We ran r2SCAN+D3(BJ) on Hf3ZrSe6Te2 (Cm) and found that its mean atomic volume is 26.9 Å³ per atom.
When Co10Ni3Pt3 (Imm2) is calculated with r2SCAN, the mean atomic volume is 11.7 Å³ per atom.
We ran r2SCAN on ZnPbAsSb (I212121) and found that its mean atomic volume is 29.8 Å³ per atom.
When Y2ScAu2 (P4/mbm) is calculated with PET-OMAD-S (machine-learned potential), the mean atomic volume is 23.2 Å³ per atom.
We ran PBEsol on Ru2PtNiAl4 (R-3m) and found that its mean atomic volume is 13.0 Å³ per atom.
We ran PET-OMat-S (machine-learned potential) on Ta4CrC4 (I4/m) and found that its mean atomic volume is 11.8 Å³ per atom.
We ran SOGGA on La2RuRh3Si2P2 (C2) and found that its mean atomic volume is 16.4 Å³ per atom.
When UGe3 (Pm-3m) is calculated with PBEsol+SOC, the mean atomic volume is 17.9 Å³ per atom. When UGe3 (Pm-3m) is measured, the volume is 18.60 Å³/atom (diffraction).
When BaWN3 (C2/m) is calculated with r2SCAN, the mean atomic volume is 16.9 Å³ per atom.
We ran MACE-MPA-0 (machine-learned potential) on CoPt2Ni9 (P-3m1) and found that its mean atomic volume is 11.8 Å³ per atom.
When Ti4CO5 (C2/m) is calculated with MACE-MPA-0 (machine-learned potential), the mean atomic volume is 11.0 Å³ per atom.
When BaScAuS3 (P21/m) is calculated with MACE-MPA-0 (machine-learned potential), the mean atomic volume is 23.8 Å³ per atom.
When MgHf4InN2 (P-6m2) is calculated with r2SCAN, the mean atomic volume is 17.0 Å³ per atom.
When BaYSb (I4/mmm) is calculated with MACE-MPA-0 (machine-learned potential), the mean atomic volume is 36.0 Å³ per atom.
When Y6Pd4MgGa (I4/mmm) is calculated with HISS, the mean atomic volume is 22.8 Å³ per atom.
When RbKMn2Cl6 (Cmmm) is calculated with PBEsol, the mean atomic volume is 24.4 Å³ per atom.
We ran PET-OMat-S (machine-learned potential) on TiNb2TaCo4Si4 (Pmm2) and found that its mean atomic volume is 13.6 Å³ per atom.
We ran r2SCAN on Hf4GeSi (P4/mcc) and found that its mean atomic volume is 18.9 Å³ per atom.
We ran PBEsol on La2Y4Sn3O2 (I4/mmm) and found that its mean atomic volume is 24.9 Å³ per atom.
When MgCd4SeTe4 (Cm) is calculated with PET-MAD-S 1.6 (machine-learned potential), the mean atomic volume is 33.6 Å³ per atom.
When Cu2HgGeS3Te (Cm) is calculated with HSE06, the mean atomic volume is 22.2 Å³ per atom.
We ran PBEsol on WS3 (Pm-3m) and found that its mean atomic volume is 25.0 Å³ per atom.
We ran PBEsol on ScZr5Ru4 (P4/mmm) and found that its mean atomic volume is 17.9 Å³ per atom.
When SrNiH6 (R-3m) is calculated with MACE-MPA-0+D3(BJ) (machine-learned potential), the mean atomic volume is 9.1 Å³ per atom.